First-principles data

* Mg3Hg2ZnTe6 (space group Cm): MACE-MPA-0 (machine-learned potential) G_VRH 14.18 GPa, isotropic Young's modulus in the Voigt–Reuss–Hill (VRH) scheme 37.56 GPa, Poisson's ratio (Voigt–Reuss–Hill average) 0.325, longitudinal wave velocity of the polycrystalline aggregate 3.239 km/s, vt (polycrystal) 1.650 km/s, Debye temperature from elastic constants 168.8 K
* trigonal Hg3Zn3Se5Te (space group P3m1): SevenNet-l3i5 (machine-learned potential) G_VRH 15.16 GPa, isotropic Young's modulus in the Voigt–Reuss–Hill (VRH) scheme 40.91 GPa, elastic stiffness coefficient c11 64.14 GPa, elastic stiffness coefficient c12 37.18 GPa, elastic stiffness coefficient c13 30.52 GPa, elastic stiffness coefficient c33 83.13 GPa
* Nb5Ga2C3 (space group R-3m): PET-OMat-S (machine-learned potential) G_VRH 104.4 GPa, isotropic Young's modulus in the Voigt–Reuss–Hill (VRH) scheme 263.9 GPa, elastic stiffness coefficient c11 312.0 GPa, elastic stiffness coefficient c12 102.6 GPa, elastic stiffness coefficient c13 142.0 GPa, elastic stiffness coefficient c33 279.5 GPa
* tetragonal K2ScH5 (space group P4/mmm), on the lattice of K2AlH5: r²SCAN G_VRH 15.64 GPa, isotropic Young's modulus in the Voigt–Reuss–Hill (VRH) scheme 40.84 GPa, elastic stiffness coefficient c11 55.39 GPa, elastic stiffness coefficient c12 10.89 GPa, elastic stiffness coefficient c13 22.26 GPa
* orthorhombic GeSe, at 2 GPa: r2SCAN+rVV10 G_VRH 25.84 GPa, isotropic Young's modulus in the Voigt–Reuss–Hill (VRH) scheme 64.09 GPa, enthalpy relative to the rock-salt phase -24.95 meV per atom, Poisson's ratio (Voigt–Reuss–Hill average) 0.240
* hexagonal LiTaO2 (space group P63/mmc): MACE-MPA-0 (machine-learned potential) G_VRH 97.43 GPa, isotropic Young's modulus in the Voigt–Reuss–Hill (VRH) scheme 245.9 GPa, elastic stiffness coefficient c11 338.3 GPa, elastic stiffness coefficient c12 130.0 GPa, elastic stiffness coefficient c13 65.04 GPa, elastic stiffness coefficient c33 356.1 GPa
* cubic Cs2NaGaBr6 (space group Fm-3m), on the lattice of Cs2NaInBr6: BEEF-vdW G_VRH 7.37 GPa, isotropic Young's modulus in the Voigt–Reuss–Hill (VRH) scheme 18.31 GPa, elastic stiffness coefficient c11 20.13 GPa, elastic stiffness coefficient c12 7.70 GPa, elastic stiffness coefficient c44 8.26 GPa
* tetragonal CdHgSe2 (space group P4/mmm): MACE-MPA-0 (machine-learned potential) G_VRH 20.94 GPa, isotropic Young's modulus in the Voigt–Reuss–Hill (VRH) scheme 55.46 GPa, elastic stiffness coefficient c11 81.12 GPa, elastic stiffness coefficient c12 40.65 GPa, elastic stiffness coefficient c13 37.08 GPa, elastic stiffness coefficient c33 82.00 GPa
* trigonal BaSrS2O8 (space group P-3m1): GGA-PBEsol G_VRH 20.90 GPa, isotropic Young's modulus in the Voigt–Reuss–Hill (VRH) scheme 55.38 GPa, elastic stiffness coefficient c11 83.63 GPa, elastic stiffness coefficient c12 41.27 GPa, elastic stiffness coefficient c13 36.66 GPa
* rhombohedral MgLu2SiO6 (space group R-3): MACE-MPA-0 (machine-learned potential) G_VRH 69.66 GPa, isotropic Young's modulus in the Voigt–Reuss–Hill (VRH) scheme 172.8 GPa, elastic stiffness coefficient c11 271.8 GPa, elastic stiffness coefficient c12 88.97 GPa, elastic stiffness coefficient c13 15.64 GPa, elastic stiffness coefficient c33 229.9 GPa
* Ba2Mg2PBiO (space group Cm): SevenNet-0 (machine-learned potential) G_VRH 12.72 GPa, isotropic Young's modulus in the Voigt–Reuss–Hill (VRH) scheme 33.03 GPa, Poisson's ratio (Voigt–Reuss–Hill average) 0.299, longitudinal wave velocity of the polycrystalline aggregate 3.016 km/s, vt (polycrystal) 1.616 km/s, Debye temperature from elastic constants 176.5 K
* cubic BaSrHgGe (space group F-43m), on the lattice of BaSrHgSn: r²SCAN G_VRH 16.40 GPa, isotropic Young's modulus in the Voigt–Reuss–Hill (VRH) scheme 39.53 GPa, elastic stiffness coefficient c11 53.44 GPa, elastic stiffness coefficient c12 6.83 GPa, elastic stiffness coefficient c44 12.92 GPa
* hexagonal CsYbS2 (space group P63/mmc): GGA-PBEsol (remark: 4f levels left out) G_VRH 28.98 GPa, isotropic Young's modulus in the Voigt–Reuss–Hill (VRH) scheme 72.43 GPa, elastic stiffness coefficient c11 85.56 GPa, elastic stiffness coefficient c12 28.52 GPa, elastic stiffness coefficient c13 27.06 GPa
* trigonal Hg5ZnS2Te4 (space group P3m1): r²SCAN G_VRH 14.39 GPa, isotropic Young's modulus in the Voigt–Reuss–Hill (VRH) scheme 39.03 GPa, elastic stiffness coefficient c11 67.93 GPa, elastic stiffness coefficient c12 33.83 GPa, elastic stiffness coefficient c13 31.39 GPa, elastic stiffness coefficient c33 79.79 GPa
* trigonal SnGe2SSe2 (space group P3m1): PET-MAD-S 1.6 (machine-learned potential) (remark: doubtful: it relaxed to a cell whose proportions differ from the given one's by over 8%) G_VRH 17.66 GPa, isotropic Young's modulus in the Voigt–Reuss–Hill (VRH) scheme 43.58 GPa, elastic stiffness coefficient c11 74.44 GPa, elastic stiffness coefficient c12 20.72 GPa, elastic stiffness coefficient c13 24.02 GPa, elastic stiffness coefficient c33 20.95 GPa
* PdTeSe (space group Pmn21): PET-OMat-S (machine-learned potential) G_VRH 17.25 GPa, isotropic Young's modulus in the Voigt–Reuss–Hill (VRH) scheme 48.11 GPa, Poisson's ratio (Voigt–Reuss–Hill average) 0.394, longitudinal wave velocity of the polycrystalline aggregate 3.671 km/s, vt (polycrystal) 1.534 km/s, Debye temperature from elastic constants 180.0 K; vs experiment: PdTeSe (alloy, CdI2-type 1T, Se/Te disordered, P-3m1): Debye temperature 213 K (calorimetric, specific heat)
* Lu2TaNbN4O2 (space group Pm): GGA-PBEsol G_VRH 50.43 GPa, isotropic Young's modulus in the Voigt–Reuss–Hill (VRH) scheme 138.3 GPa, Poisson's ratio (Voigt–Reuss–Hill average) 0.371, longitudinal wave velocity of the polycrystalline aggregate 5.121 km/s, vt (polycrystal) 2.317 km/s
* Hg3Zn2S2Te3 (space group Imm2): PET-OMat-S (machine-learned potential) G_VRH 16.99 GPa, isotropic Young's modulus in the Voigt–Reuss–Hill (VRH) scheme 45.06 GPa, Poisson's ratio (Voigt–Reuss–Hill average) 0.326, longitudinal wave velocity of the polycrystalline aggregate 3.151 km/s, vt (polycrystal) 1.601 km/s, Debye temperature from elastic constants 172.8 K
* monoclinic Fe2Pd3Ni (space group C2/m): EAM (force field) G_VRH 51.21 GPa, isotropic Young's modulus in the Voigt–Reuss–Hill (VRH) scheme 139.8 GPa, Poisson's ratio (Voigt–Reuss–Hill average) 0.365, longitudinal wave velocity of the polycrystalline aggregate 4.859 km/s, vt (polycrystal) 2.240 km/s, Debye temperature from elastic constants 317.3 K
* tetragonal MnNi4 (space group I4/m): LDA (remark: doubtful) G_VRH 118.6 GPa, isotropic Young's modulus in the Voigt–Reuss–Hill (VRH) scheme 305.1 GPa, elastic stiffness coefficient c11 363.6 GPa, elastic stiffness coefficient c12 150.5 GPa, elastic stiffness coefficient c13 193.5 GPa, elastic stiffness coefficient c33 340.9 GPa; vs experiment: MnNi4 (alloy, Fm-3m): Young's modulus 191 GPa (nanoindentation)
* hexagonal KGeP (space group P63mc): PET-MAD-S 1.6 (machine-learned potential) G_VRH 27.40 GPa, isotropic Young's modulus in the Voigt–Reuss–Hill (VRH) scheme 66.45 GPa, elastic stiffness coefficient c11 79.10 GPa, elastic stiffness coefficient c12 19.87 GPa, elastic stiffness coefficient c13 21.04 GPa, elastic stiffness coefficient c33 65.70 GPa
* tetragonal PtCuAl6 (space group P4/mmm): EAM (force field) G_VRH 43.37 GPa, isotropic Young's modulus in the Voigt–Reuss–Hill (VRH) scheme 113.2 GPa, elastic stiffness coefficient c11 145.3 GPa, elastic stiffness coefficient c12 79.21 GPa, elastic stiffness coefficient c13 75.32 GPa, elastic stiffness coefficient c33 124.1 GPa
* orthorhombic Ag2ZnSnS4 (space group Ama2): MACE-MPA-0 (machine-learned potential) G_VRH 14.42 GPa, isotropic Young's modulus in the Voigt–Reuss–Hill (VRH) scheme 39.55 GPa, highest Gamma-point phonon wavenumber of the calculated cell 336.6 cm⁻¹, configurational energy (I-42m ordering taken as zero) 10.04 meV per atom, Poisson's ratio (Voigt–Reuss–Hill average) 0.371, longitudinal wave velocity of the polycrystalline aggregate 3.892 km/s
* rhombohedral CdZn3Se3Te (space group R3m): PET-OMAD-S (machine-learned potential) G_VRH 21.85 GPa, isotropic Young's modulus in the Voigt–Reuss–Hill (VRH) scheme 57.87 GPa, elastic stiffness coefficient c11 88.20 GPa, elastic stiffness coefficient c12 39.33 GPa, elastic stiffness coefficient c13 34.69 GPa, elastic stiffness coefficient c33 100.7 GPa
* TaNbAsBi (space group Cm): PET-MAD-S 1.6 (machine-learned potential) G_VRH 78.99 GPa, isotropic Young's modulus in the Voigt–Reuss–Hill (VRH) scheme 198.1 GPa, Poisson's ratio (Voigt–Reuss–Hill average) 0.254, longitudinal wave velocity of the polycrystalline aggregate 4.553 km/s, vt (polycrystal) 2.614 km/s, Debye temperature from elastic constants 318.3 K
* beta-Pu2O3: PET-OMat-S (machine-learned potential) G_VRH 40.24 GPa, isotropic Young's modulus in the Voigt–Reuss–Hill (VRH) scheme 109.4 GPa, elastic stiffness coefficient c11 199.4 GPa, elastic stiffness coefficient c12 114.0 GPa, elastic stiffness coefficient c13 97.92 GPa, elastic stiffness coefficient c33 158.3 GPa
* orthorhombic ScCu3O6 (space group Cmmm): SevenNet-0 (machine-learned potential) G_VRH 28.49 GPa, isotropic Young's modulus in the Voigt–Reuss–Hill (VRH) scheme 80.97 GPa, Poisson's ratio (Voigt–Reuss–Hill average) 0.421, longitudinal wave velocity of the polycrystalline aggregate 6.298 km/s, vt (polycrystal) 2.325 km/s, Debye temperature from elastic constants 359.5 K
* La2Si2O7 (space group P21): GGA-PBEsol G_VRH 74.39 GPa, isotropic Young's modulus in the Voigt–Reuss–Hill (VRH) scheme 187.4 GPa, Poisson's ratio (Voigt–Reuss–Hill average) 0.260, longitudinal wave velocity of the polycrystalline aggregate 6.210 km/s, vt (polycrystal) 3.538 km/s
* zinc-blende SiGe: GGA-PBEsol G_VRH 56.27 GPa, isotropic Young's modulus in the Voigt–Reuss–Hill (VRH) scheme 137.3 GPa, elastic stiffness coefficient c11 137.7 GPa, elastic stiffness coefficient c12 53.57 GPa, elastic stiffness coefficient c44 68.39 GPa
* LaIrH6 (space group R-3m), on the lattice of LaCrH6: PET-OMat-S (machine-learned potential) G_VRH 36.16 GPa, isotropic Young's modulus in the Voigt–Reuss–Hill (VRH) scheme 89.83 GPa, elastic stiffness coefficient c11 124.7 GPa, elastic stiffness coefficient c12 34.57 GPa, elastic stiffness coefficient c13 27.54 GPa, elastic stiffness coefficient c33 98.26 GPa
* AgTaNbSb3 (space group I212121): PET-OMat-S (machine-learned potential) G_VRH 53.70 GPa, isotropic Young's modulus in the Voigt–Reuss–Hill (VRH) scheme 138.8 GPa, Poisson's ratio (Voigt–Reuss–Hill average) 0.293, longitudinal wave velocity of the polycrystalline aggregate 4.345 km/s, vt (polycrystal) 2.352 km/s, Debye temperature from elastic constants 281.9 K
* Co3CuAl3 (space group R3m): EAM (force field) (remark: doubtful: it relaxed to a cell whose proportions differ from the given one's by over 8%) G_VRH 37.09 GPa, isotropic Young's modulus in the Voigt–Reuss–Hill (VRH) scheme 97.61 GPa, elastic stiffness coefficient c11 142.2 GPa, elastic stiffness coefficient c12 62.19 GPa, elastic stiffness coefficient c13 54.74 GPa, elastic stiffness coefficient c33 168.7 GPa